Computed values

As measured, unstrained HgSe (F-43m) has a volume of 28.15 Å³/atom (diffraction). Calculations on cinnabar-type HgSe in P3221 (-0.5% biaxial strain in the (0001) plane) with PBE+D3(BJ) yield a volume of 25.8 Å³/atom.
Calculations on Mn6CuZnN2 in P4/mmm with SevenNet-0 (machine-learned potential) yield a volume of 11.1 Å³/atom.
With PBEsol, we obtain for ordered Sc$_{0.25}$Ga$_{0.25}$Al$_{0.5}$N in Pm a hole mass (harmonic mean over directions) of 3.058 m_e, a shear modulus (Hill average) of 81.24 GPa, a Young's modulus (Hill average) of 211.8 GPa, a Poisson's ratio (Hill average) of 0.304 and a longitudinal speed of sound in a polycrystal of 8.452 km/s.
Calculations on Ta$_{3}$VO$_{10}$ in Pm with PBEsol yield a lattice constant a of 3.879 Å, a lattice constant b of 3.790 Å, a lattice constant c of 12.71 Å, a density of 6.695 g/cm³, a mean distance to the nearest neighbour of 1.858 Å and a β of the conventional cell of 90.22 °.
With PET-OMAD-S (machine-learned potential), we obtain for KAg$_{2}$PS$_{4}$ in I$\bar{4}$2m (at the lattice parameters of KAg$_{2}$SbS$_{4}$) (remark: without LO-TO splitting) a highest zone-center phonon of 476 cm-1.
With GFN1-xTB (tight binding), we obtain for SnW$_{2}$MoS$_{8}$ in P3m1 (remark: doubtful: it relaxed to a cell whose proportions differ from the given one's by over 8%; without LO-TO splitting) a highest zone-center phonon of 437 cm-1.
Calculations on PdPtNi$_{2}$Si$_{4}$ in Pm with PBEsol yield a density of states within about 0.2 eV of the Fermi level of 0.254 states/eV per atom.
With PBE, we obtain for LuCo$_{6}$Ge$_{6}$ in P6/mmm a magnetic moment of 0.00 μB/atom.
Calculations on Au$_{3}$As in Pm$\bar{3}$m with PET-OMAD-S (machine-learned potential) yield a bulk modulus of 129 GPa.
With PBEsol, we obtain for TaSbO$_{5}$ in I4mm (pressure: 10 GPa) a volume of 17.2 Å³/atom.
Calculations on MnZn$_{5}$O$_{6}$ in P3m1 with PBE yield a density of states within about 0.4 eV of the Fermi level of 0.057 states/eV per atom, a spin polarisation near the Fermi level of 66.35 % and a largest spin moment on one atom of 4.318 μB.
With PBEsol, we obtain for A15 V3Si in Pm-3n (at 8 GPa) (remark: without LO-TO splitting) a highest zone-center phonon of 377 cm-1.
Calculations on Ge2As2Te5 in P-3m1 with rVV10 (remark: without LO-TO splitting) yield a highest zone-center phonon of 176 cm-1.
Calculations on rutile SnO2 in P42/mnm (+2.25% shear strain between [100] and [001]) with rigid-ion Morse (force field) yield a lowest optical phonon at the zone centre (negative if imaginary) of 171.0 cm⁻¹.
Calculations on SnSi3C2Ge2 in P3m1 with optB88-vdW yield a density of states within about 0.2 eV of the Fermi level of 0.077 states/eV per atom.
With PW91, we obtain for a sheet of SnCrTe3 (on the lattice of GeCrTe3) a work function of 4.68 eV.
Calculations on TmFe2In in Fm-3m with PBEsol yield a density of states within about 0.2 eV of the Fermi level of 2.268 states/eV per atom, a mean Fermi velocity of 1.504 10⁵ m/s, a spin polarisation near the Fermi level of -74.71 %, a largest spin moment on one atom of 2.204 μB, a shear modulus (Hill average) of 36.69 GPa and a Young's modulus (Hill average) of 96.89 GPa.
With r²SCAN, we obtain for W3Mo5N8 in P-3m1 a lattice constant a of 2.849 Å, a lattice constant c of 22.98 Å, a density of 11.76 g/cm³, a mean distance to the nearest neighbour of 2.156 Å, a shortest distance from W to its first shell of neighbours of 2.125 Å and a longest distance from W to its first shell of neighbours of 2.243 Å.
With LDA, we obtain for In$_{2}$B$_{2}$N$_{3}$P in Pmm2 (pressure: 2 GPa) an electron effective mass of 0.25 m_e.
Calculations on AlBN$_{2}$ in P3m1 (+2% (0001) biaxial strain, out-of-plane dimension fixed) with GW (G₀W₀@PBE) yield a theoretical smallest direct gap of 6.245 eV.
Calculations on wurtzite MgTe ((0001) biaxial strain, ε = -1%) with PBE yield a hole mass (harmonic mean over directions) of 0.488 m_e, an energy relative to the unstrained cell of 1.335 meV/atom and a mean in-plane stress, positive in tension of -0.610 GPa.
With MACE-MPA-0 (machine-learned potential), we obtain for LiGdOS in P4/nmm a formation energy of -2.47 eV/atom.
Experiment gives NaMgF3 (Pnma) a volume of 11.23 Å³/atom (225 K, diffraction). With PBEsol+D3, we obtain for neighborite (NaMgF$_{3}$) a volume of 11.4 Å³/atom.
With PET-OMAD-S (machine-learned potential), we obtain for ordered PbS$_{0.5}$Se$_{0.5}$ in R$\bar{3}$m (+3% (11$\bar{2}$0) biaxial strain, out-of-plane dimension fixed) an energy relative to the unstrained cell of 16.31 meV/atom and a mean in-plane stress, positive in tension of 3.022 GPa.